With PBE0@PBE, we obtain for a (110)-oriented surface of 3C-aluminum nitride (thickness t = 9.3 Å) an E_vac − E_CBM of 2.45 eV. Experiment gives AlN (wurtzite, P63mc) an electron affinity of 1.9 eV (298 K). Calculations on a sheet of alpha-GeSe in Pnma (2 layers) with HSE06@PBE yield a theoretical band-gap energy of 1.51 eV. Experiment gives GeSe (Pnma) a band gap of 1.26 eV (nanostructure, 4 layers, diffuse reflectance).